Calculations on C3Ge5 (#215) with B3LYP yield a calculated minimum direct energy gap of 0.544 eV.

When LiC6 (P6/mmm) is measured, the highest zone-centre phonon is 1595 cm⁻¹ (Raman). Calculations on LiC6 (P6/mmm) with WC (remark: without LO-TO splitting) yield a highest-frequency Γ mode without LO–TO splitting of 1444 cm⁻¹.